Ba4SSe3 [P4/mmm] was studied in DFT (r2SCAN) (remark: doubtful), where its CBM effective mass equals 0.43 m_0.

Ba3Se2Te [P-3m1] was studied in SOGGA, where its cell volume per atom equals 37 Å³ per atom.

Within DFT (r2SCAN), CSi5 [C2/m] is found to have a density of 2.551 g/cm3, an average nearest-neighbour interatomic distance of 2.071 Å, a unit-cell parameter a of 15.75 Å, a unit-cell edge length b of 3.572 Å, a length of lattice vector c of 7.245 Å and a conventional unit-cell parameter β of 103.1 deg.

In2AlGaS4 [Cm] (+0.5% biaxial strain in the (010) plane) was studied in DD-r2SCANH, where its computed lowest direct band-gap energy E_dir equals 2.335 eV.

Within r2SCAN+rVV10, tetragonal LiZnPO4 [I-4] is found to have a cell volume per atom of 12 Å³ per atom. In experiments on LiZnPO4 (Cc), the volume is 11.97 Å³/atom (diffraction).

NbTi2InB [P4/mmm] was studied in TM, where its near-Fermi-level density of states (DOS, window half-width ≈ 0.2 eV) equals 0.716 states/eV per atom.

cubic Li6PO5I [F-43m] was studied in DFT (LDA), where its computed energy band gap equals 5.2 eV.

Within PET-OMAD-S (machine-learned potential), orthorhombic Ag2Sn [Cmcm] (remark: doubtful: it relaxed to a cell whose proportions differ from the given one's by over 8%) is found to have a cell volume per atom of 19 Å³ per atom.

Within SevenNet-l3i5 (machine-learned potential), tetragonal VNb2Rh3 [P4/mmm] (lattice fixed to that of TaNb2Rh3) is found to have a lowest zone-center optical phonon frequency (negative if imaginary) of 44.44 1/cm.

orthorhombic GaAl2N3 [Imm2] was studied in DFT-PBEsol, where its n_avg (long-wavelength limit, mean over directions) equals 2.232. In the lab, GaAl2N3 (alloy, P63mc) shows a refractive index of 2.211 (film, along c, prism coupling at 632.8 nm).

tetragonal GaAl5P6 [P-4m2] (under 1 GPa pressure) was studied in evGW@r2SCAN, where its computed energy band gap equals 2.5 eV.

orthorhombic BaSrCuSb2 [Cmc2_1] was studied in MACE-MPA-0 (machine-learned potential), where its VRH shear modulus G equals 12.95 GPa, its Hill-averaged Young's modulus equals 31.92 GPa, its ν_VRH equals 0.232, its longitudinal wave velocity of the polycrystalline aggregate equals 2.683 km s⁻¹, its speed of sound (shear waves, polycrystal) equals 1.585 km s⁻¹ and its Debye temperature (elastic) equals 160.9 K.